Computed values

TlTaB<sub>2</sub>O<sub>6</sub> in Pna2<sub>1</sub> by r2SCAN meta-GGA → atomic volume 13.6 Å³ per atom
GdPt<sub>2</sub>Pb in P6<sub>3</sub>/mmc by r2SCAN meta-GGA → mass per unit volume 14.67 g/cm³, formation energy with respect to competing phases 46 meV atom⁻¹, cohesive energy per atom 5.37 eV/atom, total DOS at the Fermi energy 0.49 per eV per atom
CoGaAl<sub>2</sub>O<sub>6</sub> in R3 by r2SCAN+U → computed smallest direct gap 3.26 eV
Zr<sub>2</sub>Fe<sub>14</sub>Co<sub>3</sub> in R-3m by DFT (PBE) → computed bandgap 0.00 eV
FeVO(PO<sub>4</sub>) in P-1 by r2SCAN+U → mass per unit volume 3.98 g/cm³
Rh2HgBi6 in R-3 by r2SCAN+D4 → atomic volume 26.4 Å³ per atom
CoBe in Pm-3m by r2SCAN meta-GGA → computed bandgap 0.00 eV
ScTa<sub>4</sub>B<sub>4</sub>C in Immm by DFT (PBE) → formation energy from the elements -0.76 eV/atom
ilmenite-type magnesium metagermanate by PBE0 → atomic volume 9.7 Å³ per atom; vs experiment: volume = 9.67 Å³/atom (diffraction)
caesium tetrafluoroaluminate (CsAlF<sub>4</sub>) in I4<sub>1</sub>/a by DD-r2SCANH with spin-orbit coupling → excess of the smallest direct bandgap over the fundamental bandgap at the DD-r2SCANH level 0.03 eV
RbNa<sub>3</sub>SiO<sub>4</sub> in C2/c by r2SCAN meta-GGA → net magnetic moment μ 0.00 μB/atom
SrLaMnO<sub>4</sub> in I4mm by r2SCAN meta-GGA → atomic volume 13.4 Å³ per atom
U<sub>4</sub>Tc<sub>7</sub>Si<sub>6</sub> in Im-3m by r2SCAN meta-GGA → atomic volume 16.2 Å³ per atom
TmRu<sub>3</sub>Si<sub>2</sub> in P6/mmm by r2SCAN meta-GGA (remark: 4f moments left out; the magnetic order is undecided) → net magnetic moment μ 0.17 μB/atom
PtBrCl in Cm by r2SCAN+D4 → mass per unit volume 6.62 g/cm³
PtTh<sub>2</sub>F<sub>2</sub> in P-3m1 by r2SCAN+rVV10 → atomic volume 20.8 Å³ per atom
Cs<sub>2</sub>Fe<sub>2</sub>TiO<sub>5</sub> in P-42<sub>1</sub>m by r2SCAN+U → formation energy from the elements -2.09 eV/atom
YCuTeSe in P3m1 by HSE06 hybrid DFT → computed smallest direct gap 2.50 eV
pyrite-type manganese diselenide by HSE06 hybrid DFT → computed bandgap 1.54 eV
rubidium tetrafluorobromate(III) (RbBrF<sub>4</sub>) in I4/mcm by r2SCAN meta-GGA → mass per unit volume 3.41 g/cm³, formation energy with respect to competing phases -65 meV atom⁻¹, cohesive energy per atom 2.67 eV/atom
CsLuO2 in P63/mmc by r2SCANh → computed bandgap 3.83 eV
cesium strontium chloride (CsSrCl<sub>3</sub>) in R-3 by r2SCAN+rVV10 → mass per unit volume 2.86 g/cm³, cohesive energy per atom 3.98 eV/atom
KSmS2 in R-3m by r2SCAN+rVV10 (remark: 4f moments left out) → net magnetic moment μ 0.00 μB/atom
Lu2WO6 in P212121 by HSE06 hybrid DFT → computed smallest direct gap 5.09 eV, mass per unit volume 9.28 g/cm³, formation energy with respect to competing phases 15 meV atom⁻¹